Simulation summary

compound & space group & case & theory & remark & result & measured \\
\hline
Co-Fe compound CoFe & No. 65 & (010) slab, film thickness 12.1 Å & DFT-PBE & - & net magnetization 2.24 μB per atom & - \\
WTi5C6 & C2/m & (100) surface, 12.8 Å film & DFT (LDA) & - & density of states within about 0.2 eV of the Fermi energy 0.242 states/eV per atom & - \\
vanadium hafnium tantalum carbide V₂HfTa₂C₅ & No. 71 & - & PET-OMAD-S (machine-learned potential) & - & bulk modulus 280 GPa & - \\
Pb₅SSe₂Te₂ & No. 160 & - & DFT-r2SCAN & doubtful & electron effective mass m* 0.15 m₀ & - \\
ThGe2 & Cmcm & - & DFT-r2SCAN & - & density of states within about 0.2 eV of the Fermi energy 0.318 states/eV per atom & - \\
TiCo₆Si₃Ge₃ & No. 156 & - & PET-OMat-S (machine-learned potential) & - & bulk modulus 185 GPa & - \\
indium aluminum oxide InAlO₃ & No. 161 & - & RPBE & - & theoretical bandgap 2.58 eV & - \\
Sb4Se3Te3 & Cm & sheet, 1 layer & PBE+D3(BJ) & - & average nearest-neighbor distance 2.873 Å; height difference Δz between the highest and lowest atoms 7.375 Å; cell parameter a 4.120 Å; cell parameter along the b axis 7.133 Å & - \\
CdZnTe2 & R3m & (11-20) surface, 9.0 Å film & PBEsol+D3(BJ) & - & IP 5.34 eV & - \\
MoO3-II & P21/m & - & rev-vdW-DF2 & - & V/N 12.8 Å³/atom & MoO3 (Pnma): volume 12.69 Å³/atom (diffraction) \\
B2 NiAl & Pm-3m & - & EAM (force field) & - & V/N 13.3 Å³/atom & volume 11.96 Å³/atom (diffraction) \\
(0001) hexagonal GeO₂ surface & - & film thickness 7.6 Å & DFT-r2SCAN & - & average nearest-neighbor distance 1.753 Å; separation of the film's two opposite outermost atomic planes 5.540 Å; smallest interatomic separation 1.724 Å & - \\